DFT results

With GGA-PBEsol, we obtain for orthorhombic GaZnNi [Imma] a B_0 of 120 GPa.
Calculations on RbLi2SeCl [I4mm] with RS-DDH yield a calculated min. direct gap of 4.998 eV.
With PET-OMAD-S (machine-learned potential), we obtain for rhombohedral Hg₂Pb₃SSe₄ [R3m] (on the lattice of Cd3Hg2SSe4) (remark: without LO-TO splitting) a highest Γ-point phonon frequency of 257 cm-1.
Calculations on tetragonal ordered Ba₀.₅Ca₀.₅F₂ [I4₁/amd] with HSE yield a calculated bandgap of 8.71 eV.
With HSE, we obtain for rhombohedral Au₂PtBa₃As₃ [R32] an average DOS within approximately ±0.2 eV of the Fermi level of 0.156 states/eV per atom.
Calculations on rhombohedral ordered TiW₀.₂₅Mo₀.₇₅C [R3m] with GGA-PBEsol yield a mean atomic volume of 12.4 Å³ per atom.
With r²SCAN, we obtain for Ir2PdZn3 [P4/mmm] a calculated bandgap of 0.00 eV.
With LDA, we obtain for Hf6TeSe3 [Amm2] an average DOS within approximately ±0.2 eV of the Fermi level of 0.393 states/eV per atom.
Calculations on hexagonal VNbN₂ [P-6] with PET-MAD-S 1.6 (machine-learned potential) yield a B_0 of 274 GPa.
With TM, we obtain for monoclinic Ir₃RbCs₂S₆ [Cm] a formation energy from the elements of -0.72 eV per atom.
With GGA-PBEsol, we obtain for tetragonal BiZrHf [I4/mmm] a frequency of the lowest Γ-point optical mode (negative values denote imaginary frequencies) of 49.99 cm-1.
In the lab, Li6TeO6 (R-3) shows a = 7.92, c = 6.964 Å (diffraction). With r²SCAN, we obtain for Li6TeO6 [R-3] a crystal density of 3.859 g/cm3, a mean distance to the closest neighbouring atom of 1.925 Å, a cell parameter a of 8.837 Å, a cell length c of 5.063 Å and a ⟨d_NN⟩ (Li site, 2-fold coordination) of 1.938 Å.